Crystal  Symmetry  System  Theory  Remark  Result  measured
InGaSeTe  R3m, rhombohedral  -  r²SCAN+D3(BJ)  -  unit-cell edge length a 4.043 Å; unit-cell edge length c 50.74 Å  -
ZrNi4P2  P42/mnm  -  r²SCAN  -  unit-cell edge length a 6.893 Å; unit-cell edge length c 3.548 Å; density 7.644 g cm⁻³; average distance from each atom to its closest neighbor 2.310 Å; min. internuclear distance 2.240 Å  -
PtNi3CuAl3  P4mm, tetragonal  -  r²SCAN  -  unit-cell edge length a 2.885 Å; unit-cell edge length c 11.67 Å  -
In4ClI3  Cmmm, orthorhombic  -  r²SCAN  -  unit-cell edge length a 9.582 Å; unit-cell parameter b 13.68 Å; unit-cell edge length c 4.872 Å  -
Sn2GeSi  I212121, orthorhombic  -  r²SCAN  -  unit-cell edge length a 6.067 Å; unit-cell parameter b 6.069 Å; unit-cell edge length c 12.05 Å  -
B2 RuAl  -  Gd substitutional on Ru, 25% Gd  GGA-PBEsol  -  unit-cell edge length a 3.121 Å; mean distance between the dopant and its 8 nearest neighbours 2.736 Å; relative change in volume per atom 15.32 %  -
CdHgSTe  I212121, orthorhombic  Al substitutional on Hg, 1 in 8  r²SCAN  -  unit-cell edge length a 6.235 Å; unit-cell parameter b 6.261 Å; unit-cell edge length c 12.36 Å; mean distance between the dopant and its 4 nearest neighbours 2.476 Å; relative change in volume per atom -0.450 %  -
AgCrTiS4  P2/m  Cd substituting for Ag (site 1 of 2), 1 in 4  GGA-PBEsol  -  unit-cell edge length a 5.862 Å; unit-cell parameter b 3.415 Å; unit-cell edge length c 12.43 Å; mean distance between the dopant and its 6 nearest neighbours 2.659 Å; relative change in volume per atom 0.392 %  -
Ba2IrO4  I4/mmm, tetragonal  -  r²SCAN  -  unit-cell edge length a 4.025 Å; unit-cell edge length c 13.34 Å; density 8.154 g cm⁻³; average distance from each atom to its closest neighbor 2.216 Å; average bond length from Ba to its 9 closest atoms 2.804 Å  a = 4.03, c = 13.333 Å (K2NiF4-type layered perovskite, tetragonal)
HfTi3Al2C2  P3m1  -  r²SCAN  -  unit-cell edge length a 3.114 Å; unit-cell edge length c 13.87 Å  -
TaNb2MoCo8  P3m1, trigonal  -  GGA-PBEsol  -  unit-cell edge length a 4.683 Å; unit-cell edge length c 7.629 Å  -
LiMnBO3  P-6, hexagonal  Pd substitutional on Li, 1 in 6  r²SCAN  not the ground state  unit-cell edge length a 8.185 Å; unit-cell edge length c 3.163 Å; mean distance between the dopant and its 4 nearest neighbours 2.258 Å; relative change in volume per atom 2.552 %  -
TiCo2NiSi2  Pmn21  -  r²SCAN  -  unit-cell edge length a 3.612 Å; unit-cell parameter b 5.813 Å; unit-cell edge length c 6.780 Å; density 6.547 g cm⁻³; average distance from each atom to its closest neighbor 2.314 Å; min. internuclear distance 2.200 Å  -
Ru4Rh3Ni  P-6m2, hexagonal  -  r²SCAN  -  unit-cell edge length a 2.696 Å; unit-cell edge length c 16.88 Å; density 12.06 g cm⁻³; average distance from each atom to its closest neighbor 2.594 Å; min. internuclear distance 2.565 Å  -
KMnSbCl6  P312, trigonal  -  r²SCAN  -  unit-cell edge length a 6.761 Å; unit-cell edge length c 6.768 Å  -
double perovskite Cs2NaLaCl6  -  -  r²SCAN  -  unit-cell edge length a 10.98 Å  a = 10.992 Å (elpasolite (cubic K2NaAlF6 type), powder X-ray diffraction)